{"formula": "V3MoC4", "sg": "P4/mmm", "xc": "MACE-MPA-0 (machine-learned potential)", "cell volume per atom [Å^3/atom]": 9.4}
{"formula": "MnFe14Co", "sg": "Cmmm", "case": "+1% uniaxial strain along [100]", "xc": "MEAM (force field)", "cell volume per atom [Å^3/atom]": 11.8}
{"formula": "Ti2Si5C7", "sg": "R3m", "xc": "PET-OMat-S (machine-learned potential)", "cell volume per atom [Å^3/atom]": 11.3}
{"formula": "Pd2Si", "sg": "P-62m", "case": "ε_biax = -3% in the (11-20) plane", "xc": "HISS", "cell volume per atom [Å^3/atom]": 13.6, "expt.": "unstrained Pd2Si (P-62m): volume = 13.94 Å³/atom (diffraction)"}
{"formula": "Cu3Ni2AgIn2", "sg": "R3m", "xc": "BEEF-vdW", "cell volume per atom [Å^3/atom]": 15.1}
{"formula": "LiCN", "sg": "Cc", "case": "P = 0.5 GPa", "xc": "DFT (PBEsol)", "cell volume per atom [Å^3/atom]": 13.8, "expt.": "LiCN (Pnma) at ambient pressure: volume = 17.69 Å³/atom (diffraction)"}
{"formula": "Ga2Al6N6AsP", "sg": "Cm", "xc": "MACE-MPA-0 (machine-learned potential)", "cell volume per atom [Å^3/atom]": 13.2}
{"formula": "Mn2Rh3As", "sg": "P-3m1", "xc": "vdW-DF-C09", "cell volume per atom [Å^3/atom]": 13.8}